compound  symmetry  system  functional  remark  static relative permittivity  experiment
2H-CuGaO2  P63/mmc  -  PBE  -  11  -
zinc-blende AlP  F-43m  -0.75% uniaxial strain along [001]  LDA  -  10  unstrained AlP (zincblende, F-43m): static permittivity 9.8
ClHNa2  R-3m  +1% (0001) biaxial strain  PBEsol  -  9  -
cubic hafnium oxide  Fm-3m  under 12 GPa  PBE  -  29  HfO2 (Fm-3m) at ambient pressure: static permittivity 22 (single crystal, 298 K, stabilized with 15% yttria)
spinel cadmium thioaluminate  -  -  PBEsol  -  11  -
rock-salt magnesium selenide  Fm-3m  -  PBEsol  -  17  -
BaO2Sr  R-3m  -4.5% (0001) biaxial strain  r²SCAN  -  25  -
CdS (cadmium sulfide)  P63/mmc  +2% [11-20] uniaxial strain  PBEsol  doubtful  31  unstrained CdS (P63mc): static permittivity 9.02 (single crystal, 300 K, component for shear acoustic mode)
2H-copper aluminum oxide  -  -  r²SCAN  -  9  CuAlO2 (R-3m): static permittivity 5.5 (single crystal, along c, polarized infrared reflectance)
Ga5AlN6  P31m  +0.75% biaxial strain in the (0001) plane  PBE  -  11  -
HgF2 (mercuric fluoride)  Fm-3m  under 2.5 GPa  PBEsol  doubtful  10  -
anatase TiO2  I41/amd  +1.5% shear strain between [100] and [001]  PBEsol  doubtful: differences from other cells or methods may come from unequal k-meshes, smearings or other settings  48  unstrained TiO2 (anatase, I41/amd): static permittivity 31 (average over directions)
ThTi2O6 (thorium titanate)  C2/c  -0.5% [010] uniaxial strain  PBEsol  -  34  -
LiScO2 (lithium scandate)  P-6m2  -  PBE  -  15  -
Cd3S2Se2Zn  P3m1  -  PBEsol  doubtful  10  -
elpasolite CLYC  Fm-3m  -  PBE  -  14  -